- GeSn2S3Se3 (Cm): rev-vdW-DF2 calculated VBM–CBM gap 0.4 eV
- ordered Cs$_{0.5}$K$_{0.5}$(110) slab (P4/mmm), 12.2 Å thick: DFT-PBEsol calculated VBM–CBM gap 0.0 eV
- CsI (Fm-3m): HSE06@PBE calculated VBM–CBM gap 4.8 eV [lab value: CsI (phase not stated): band gap = 6.2 eV (Tl-activated, approximate)]
- PbC2O4 (P-1), sheet, 2 layers: HSE06@PBE calculated VBM–CBM gap 4.4 eV
- zinc tin trioxide (ZnSnO$_3$) (C2/m), (001) surface, 7.6 Å thick: WC calculated VBM–CBM gap 1.6 eV [lab value: ZnSnO3 (phase not stated): band gap = 3.5 eV (1e+20 carriers per cm³)]
- Al$_6$WO$_{12}$ (R$\bar{3}$): HSE06@PBE calculated VBM–CBM gap 4.9 eV
- Zn$_3$S$_2$Te (R3): HSE06@PBE calculated VBM–CBM gap 2.0 eV
- disilver selenide (Ag$_2$Se) (Cmcm): DFT-PBEsol calculated VBM–CBM gap 0.4 eV [lab value: Ag2Se (P212121): band gap = 0.08 eV (293 K)]
- GaAl$_2$P$_3$(11$\bar{2}$0) slab (P3m1), 5.8 Å thick: MS2 calculated VBM–CBM gap 0.6 eV
- stannic sulfide (SnS$_2$) (I$\bar{4}$2d), (110) surface, 6.1 Å thick: DFT-PBE calculated VBM–CBM gap 1.1 eV [lab value: bulk SnS2 (P-3m1): band gap = 2.28 eV (single crystal, XPS and inverse photoemission)]
- orthorhombic germanium(II) sulfide, isolated sheet, thickness 1 layer: DFT-HSE06 calculated VBM–CBM gap 2.3 eV [lab value: GeS (Pnma): band gap = 1.6 eV (nanostructure, 60 layers, absorption edge)]
- boron monoarsenide (BAs) (P3m1): HSE06@PBE calculated VBM–CBM gap 0.9 eV [lab value: BAs (zincblende, F-43m): band gap = 1.82 eV]
- nitrate of potash (KNO$_3$) (R3m), (11$\bar{2}$0) surface, 11.0 Å thick: revTPSS calculated VBM–CBM gap 3.3 eV
- GaSe, sheet: HSE06@PBE calculated VBM–CBM gap 2.7 eV
- InGaP2 (Pmc21): PBE+D3 calculated VBM–CBM gap 0.9 eV [lab value: InGaP2 (alloy, F-43m): band gap = 1.9 eV (295 K)]
- KAgBr$_2$(10$\bar{1}$0) slab (P$\bar{3}$m1), 14.7 Å thick: DFT-r2SCAN calculated VBM–CBM gap 2.6 eV
- ordered W$_{0.5}$Mo$_{0.5}$Se$_2$ (Pmmn), isolated sheet, layer count 2: HSE06@PBE calculated VBM–CBM gap 1.7 eV [lab value: W0.5Mo0.5Se2 (monolayer, P63/mmc): optical gap = 1.63 eV (monolayer, 12 K, photoluminescence)]
- H3OF (Pnma): HSE06@PBE calculated VBM–CBM gap 9.0 eV
- boron monophosphide (BP) (P6$_3$/mmc), isolated sheet, layer count 2: DFT-HSE06 (remark: doubtful: the k-points may have missed a band edge, or a crossing of bands) calculated VBM–CBM gap 0.8 eV [lab value: bulk BP (F-43m): band gap = 2.1 eV]
- AlBAs$_2$(110) slab (C2/m), 7.0 Å thick: DFT (LDA) calculated VBM–CBM gap 0.0 eV
- Li$_2$Pd$_3$Pt$_9$Cd$_2$ (Fmm2): DFT-r2SCAN calculated VBM–CBM gap 0.0 eV
- HfGeO4 (I41/a), (001) surface, 10.6 Å film: PBE0@PBE calculated VBM–CBM gap 6.1 eV
- TaAsP, thin film exposing the (100) face, thickness ≈ 12 Å, indices referred to the ordered cell: HSE03 calculated VBM–CBM gap 0.0 eV
- HfTiSi2 (P21/m), (010) surface, 7.4 Å film: revPBE calculated VBM–CBM gap 0.0 eV
- In$_3$As$_2$Sb(11$\bar{2}$0) slab (P3m1), 8.8 Å thick: DFT-HSE06 calculated VBM–CBM gap 1.4 eV
- Al$_7$BN$_8$ (P3m1): HSE06@PBE calculated VBM–CBM gap 5.2 eV
- InGa2AlP2N2 (Pm): revPBE calculated VBM–CBM gap 0.3 eV
- TaC, (001) film, about 11 Å thick: DFT-PBE calculated VBM–CBM gap 0.0 eV
- InGaN2 (Cm), (010) surface, 8.4 Å film: PBE0@PBE calculated VBM–CBM gap 2.4 eV [lab value: In0.5Ga0.5N (alloy, wurtzite, P63mc): band gap = 1.75 eV (film, 295 K, optical absorption)]
- Lu$_2$ScAlO$_6$ (R3): BLYP calculated VBM–CBM gap 4.4 eV
- GeSSe (P3m1): r²SCAN+D3(BJ)-ATM calculated VBM–CBM gap 0.3 eV
- Pb$_3$SiGe$_2$C$_6$ (P31m): HSE06@PBE calculated VBM–CBM gap 1.1 eV